kesterite-type CZTS by WC (remark: doubtful: the gap is so narrow that the bands may be crossed or inverted) -> calculated smallest direct gap 0.105 eV
In2TlNaCl4 (space group P2/m, no. 10) by vdW-DF2 -> calculated smallest direct gap 1.996 eV
TiHf2S6 (space group P-3m1, no. 164), -2% biaxial strain in the (0001) plane by HSE06+D3 -> calculated smallest direct gap 1.309 eV, energy relative to the unstrained cell 10.27 meV/atom, mean in-plane stress, positive in tension -3.720 GPa
SnCdPAs (space group I212121, no. 24), -2% biaxial strain in the (100) plane by r²SCAN -> calculated smallest direct gap 0.383 eV
silica (space group Ibam, no. 72), -3.6% uniaxial strain along [100] by DD-RSH-CAM -> calculated smallest direct gap 11.01 eV; vs experiment: unstrained SiO2 (P42/mnm): optical gap = 8.75 eV (single crystal, 290 K, optical absorption threshold)
BiGa2Rh4Ta4Sb (space group I-4, no. 82) by r²SCAN -> calculated smallest direct gap 0.991 eV
MgBaPH (space group P63mc, no. 186), -3% biaxial strain in the (0001) plane, other dimensions held by r²SCAN -> calculated smallest direct gap 1.794 eV
AlBN2 (space group R3m, no. 160), +2.25% shear strain between [1-100] and [0001] by HSE -> calculated smallest direct gap 5.173 eV